Calculated properties

formula, space group, system, theory, remark, result, experiment
GaSc3, Pm-3m, -, PBEsol, -, lattice constant a 4.321 Å; density 4.210 g/cm³; mean distance to the nearest neighbour 3.056 Å, -
CdAl2O4, P21/m, +2% biaxial strain in the (001) plane, r²SCAN, -, lattice constant a 5.675 Å; lattice constant b 3.788 Å; lattice constant c 6.903 Å; density 5.192 g/cm³; mean distance to the nearest neighbour 1.932 Å; shortest distance from Cd to its first shell of neighbours 2.181 Å, -
AlCu2Pt3, Cmmm, -, PBEsol, -, lattice constant a 3.961 Å; lattice constant b 11.89 Å; lattice constant c 6.872 Å; density 15.17 g/cm³; mean distance to the nearest neighbour 2.591 Å, -
Zn3Pb2S5, R3m, at 4.5 GPa, HSE06, -, lattice constant a 3.819 Å; lattice constant c 55.02 Å; density 5.525 g/cm³; mean distance to the nearest neighbour 2.393 Å; shortest distance from Zn to its first shell of neighbours 2.288 Å; longest distance from Zn to its first shell of neighbours 2.399 Å, -
AuSrP, I-4m2, -, PBEsol, -, lattice constant a 4.277 Å; lattice constant c 14.83 Å; density 7.728 g/cm³; mean distance to the nearest neighbour 2.671 Å, -
Pb2Sn2S3Te, Pmm2, -, r²SCAN, -, lattice constant a 4.251 Å; lattice constant b 6.069 Å; lattice constant c 8.716 Å; density 6.466 g/cm³; mean distance to the nearest neighbour 2.874 Å; shortest distance from Sn to its first shell of neighbours 2.768 Å, -
Ru3CoSc4C8, I-42m, -, r²SCAN, -, lattice constant a 4.943 Å; lattice constant c 14.70 Å; density 5.900 g/cm³; mean distance to the nearest neighbour 1.772 Å; shortest distance from Ru to its first shell of neighbours 2.116 Å; longest distance from Ru to its first shell of neighbours 2.209 Å, -
SnF4, C2/c, -, HSE06+D3, -, lattice constant a 10.04 Å; lattice constant b 4.910 Å; lattice constant c 4.880 Å; density 5.460 g/cm³; mean distance to the nearest neighbour 2.072 Å; β of the conventional cell 99.98 °, "SnF4 (tetragonal, I4/mmm): density = 4.78 g/cm³ (298 K)"
BiPtTlO6, P312, -, r²SCAN, -, lattice constant a 5.433 Å; lattice constant c 4.663 Å; density 9.814 g/cm³; mean distance to the nearest neighbour 2.050 Å; shortest distance from Bi to its first shell of neighbours 2.133 Å; longest distance from Bi to its first shell of neighbours 2.133 Å, -
MAX-phase InZr2N, -, "ε_[0001] = -0.5%, uniaxial", r²SCAN, -, lattice constant a 3.298 Å; lattice constant c 14.82 Å; density 7.405 g/cm³; mean distance to the nearest neighbour 2.483 Å; shortest distance from Zr to its first shell of neighbours 2.274 Å; longest distance from Zr to its first shell of neighbours 2.274 Å, "unstrained InZr2N (MAX phase, P63/mmc): a = 3.27, c = 14.83 Å; unstrained InZr2N (hexagonal, P63/mmc): density = 7.53 g/cm³ (X-ray density)"
PdCu3Ca2Ge2P2, C2, -, r²SCAN, -, lattice constant a 5.740 Å; lattice constant b 10.09 Å; lattice constant c 5.751 Å; density 5.828 g/cm³; mean distance to the nearest neighbour 2.523 Å; β of the conventional cell 90.45 °, -
In2SrBa2As4, C2/m, -, HSE06, -, lattice constant a 16.75 Å; lattice constant b 4.353 Å; lattice constant c 7.901 Å; density 5.435 g/cm³; mean distance to the nearest neighbour 2.850 Å; β of the conventional cell 109.0 °, -
Cu4KS3, P4/mmm, +1% (001) biaxial strain, r²SCAN, -, lattice constant a 3.889 Å; lattice constant c 9.214 Å; density 4.639 g/cm³; mean distance to the nearest neighbour 2.447 Å; shortest distance from Cu to its first shell of neighbours 2.298 Å; longest distance from Cu to its first shell of neighbours 2.931 Å, "unstrained Cu4KS3 (P4/mmm): a = 3.899 Å; unstrained Cu4KS3 (tetragonal, P4/mmm): density = 4.565 g/cm³ (X-ray density)"
wolframite-type TaScO4, -, "ε_[010] = +2.4%, uniaxial", HSE06, -, lattice constant a 4.752 Å; lattice constant b 5.836 Å; lattice constant c 5.100 Å; density 6.810 g/cm³; mean distance to the nearest neighbour 1.954 Å; shortest distance from Ta to its first shell of neighbours 1.893 Å, -
Rh3Cr2, I4/mmm, -, PBEsol, -, lattice constant a 2.637 Å; lattice constant c 18.18 Å; density 10.84 g/cm³; mean distance to the nearest neighbour 2.542 Å, -
Ag3SiTe4, Pmn21, -, r²SCAN, -, lattice constant a 8.597 Å; lattice constant b 7.662 Å; lattice constant c 7.377 Å; density 5.892 g/cm³; mean distance to the nearest neighbour 2.617 Å, -
Pd3LaB, Pm-3m, -, PBEsol, -, lattice constant a 4.348 Å; density 9.474 g/cm³; mean distance to the nearest neighbour 2.354 Å, a = 4.229 Å (diffraction)
Cu5AgNi, R3m, +2% (0001) biaxial strain, r²SCAN, -, lattice constant a 2.651 Å; lattice constant c 43.15 Å; density 9.190 g/cm³; mean distance to the nearest neighbour 2.516 Å; shortest distance from Ni to its first shell of neighbours 2.465 Å; longest distance from Ni to its first shell of neighbours 2.698 Å, -
MnAl2Ga, P63/mmc, spins up-down-up-down, PBEsol, -, lattice constant a 4.121 Å; lattice constant c 7.907 Å; density 5.103 g/cm³; mean distance to the nearest neighbour 2.479 Å, -
Co5Ge, P-3m1, at 2.5 GPa, r²SCAN, -, lattice constant a 3.982 Å; lattice constant c 4.890 Å; density 9.084 g/cm³; mean distance to the nearest neighbour 2.412 Å; shortest distance from Ge to its first shell of neighbours 2.434 Å; longest distance from Ge to its first shell of neighbours 2.445 Å, -
ordered Ta0.25Nb0.75W0.5Mo1.5, Immm, at 12 GPa, r²SCAN, -, lattice constant a 4.479 Å; lattice constant b 8.872 Å; lattice constant c 9.471 Å; density 12.38 g/cm³; mean distance to the nearest neighbour 2.710 Å; shortest distance from Nb to its first shell of neighbours 2.707 Å, -
Al3Pt2, P63/mmc, at 6 GPa, r²SCAN, -, lattice constant a 3.853 Å; lattice constant c 12.70 Å; density 9.584 g/cm³; mean distance to the nearest neighbour 2.481 Å; shortest distance from Al to its first shell of neighbours 2.446 Å; longest distance from Al to its first shell of neighbours 2.709 Å, "Al3Pt2 (phase not stated) at ambient pressure: density = 9.862 g/cm³ (phase stable below 1794 K, X-ray)"
FeCuLuBaO5, P4mm, "ε_[110] = +1.5%, uniaxial", r²SCAN, not the ground state, lattice constant a 3.872 Å; lattice constant c 7.659 Å; density 7.399 g/cm³; mean distance to the nearest neighbour 2.067 Å; shortest distance from Cu to its first shell of neighbours 1.944 Å; longest distance from Cu to its first shell of neighbours 1.944 Å, "unstrained FeCuLuBaO5 (P4mm): a = 3.85, c = 7.637 Å (diffraction)"
Sb2InSn, P4/mmm, -2% (001) biaxial strain, r²SCAN, -, lattice constant a 4.228 Å; lattice constant c 6.161 Å; density 7.193 g/cm³; mean distance to the nearest neighbour 2.989 Å; shortest distance from In to its first shell of neighbours 2.989 Å; longest distance from In to its first shell of neighbours 3.081 Å, -